DFT results

monoclinic Tl2Te (thallium(I) telluride) (space group C2/c) / r2SCAN / atomization energy per atom 2.51 eV/atom; vs experiment: cohesive energy 2.22 eV per atom (heats of formation)
orthorhombic CsGeSe4Sm (space group P212121), geometry: r2SCAN-rVV10 / G0W0@HSE06 (remark: 4f levels left out) / theoretical bandgap 3.35 eV; vs experiment: band gap 2.2 eV
hexagonal HoMnO3 (holmium manganite) (space group P63cm) / HSE06 / compression modulus 174 GPa
dimorphite (tetraarsenic trisulfide) (space group Pnma) / vdW-DF3-opt2 / unit-cell parameter a 8.979 angstrom / b 7.927 angstrom / unit-cell edge length c 10.142 angstrom; vs experiment: a = 11.21, b = 9.9, c = 6.58 Å (diffraction, on the paper's own axes)
beta-potassium sulfate / LAK (remark: without LO-TO splitting) / ω_max(Γ) 1168 cm⁻¹; vs experiment: highest zone-centre phonon 1146 cm⁻¹ (powder, Raman)
rocksalt titanium carbide (space group Fm-3m) / vdW-DF-cx / compression modulus 264 GPa; vs experiment: bulk modulus 242 GPa (rock-salt)
ordered scheelite-type bismuth iron molybdate / LDA (remark: of the electrons alone, at long wavelengths) / index of refraction 2.64 / optical anisotropy Δn 0.197
pyrochlore KO6Os2 / rVV10 / spin magnetic moment of Os 0.00 μ_B
L12 Cu3Au (space group Pm-3m) / PBEsol / speed of sound for longitudinal waves 4.43 km/s / transverse sound velocity 2.12 km/s / Debye temperature θ_D 300 K; vs experiment: Debye temperature 285 K (calorimetric, ordered)
inverse spinel nickel ferrite (space group Imma) / vdW-DF2 (remark: the same as without the splitting, since it is a metal in vdW-DF2) / frequency of the highest optical mode at Γ with LO–TO splitting 568 cm⁻¹
orthorhombic lanthanum scandate / PBEsol / unit-cell parameter a 5.764 angstrom / b 8.040 angstrom / unit-cell edge length c 5.639 angstrom; vs experiment: a = 5.794, b = 8.095, c = 5.678 Å (295 K, on the paper's own axes)
trigonal MgBr2 (magnesium bromide) (space group P-3m1) / PET-OMATPES (a learned potential that was trained on r2SCAN), at its own relaxed structure and not DFT's / formation energy -1.72 eV/atom; vs experiment: formation enthalpy -123.7 kcal/mol (CdI2 type, 298 K)
cubic Co3O4 (cobalt(II,III) oxide) (space group Fd-3m) / vdW-DF2 / compression modulus 180 GPa; vs experiment: bulk modulus 190.5 GPa (polycrystal, 295 K, resonant ultrasound spectroscopy)
hexagonal AgGeYb (space group P-62m) / RPBE / spin magnetic moment of Yb 0.00 μ_B; vs experiment: ordered moment 1.62 μB (for Yb, neutron diffraction)
fcc calcium / r2SCAN0 / unit-cell parameter a 5.620 angstrom; vs experiment: a = 5.588 Å (ccp, 298 K, average of several determinations)
spinel zinc manganite / vdW-DF2 (remark: in its own antiferromagnetic order) / net magnetization 0.00 μ_B/atom
Sr(N3)2 (space group Fddd) / HSE06 / mean atomic volume 15.2 Å³ per atom
gamma-copper(I) iodide / r2SCAN / theoretical min. direct gap 1.60 eV; vs experiment: band gap 2.95 eV (298 K)
defect chalcopyrite zinc gallium selenide / vdW-DF2 / formation energy -0.64 eV/atom
Cs3Bi2I6Cl3 (space group P-3m1) / HSE06+D3 / formation energy -1.27 eV/atom
tetragonal magnesium fluoride / PBE / unit-cell parameter a 4.699 angstrom / unit-cell edge length c 3.093 angstrom; vs experiment: a = 4.621, c = 3.05 Å (sellaite, rutile type, 291 K, X-ray diffraction)
rhombohedral GaF3 (gallium fluoride) (space group R-3c), r²SCAN-relaxed geometry / GLLB-SC / theoretical bandgap 9.19 eV; vs experiment: band gap 9.6 eV (rhombohedral)
c-silicon / MS2 / speed of sound for longitudinal waves 9.18 km/s / transverse sound velocity 5.53 km/s / Debye temperature θ_D 667 K; vs experiment: longitudinal speed of sound 9 km/s (293 K), transverse speed of sound 5.34 km/s, Debye temperature 645 K (cubic, single crystal)
A15 SnV3 / vdW-DF2 / spin magnetic moment of V 0.00 μ_B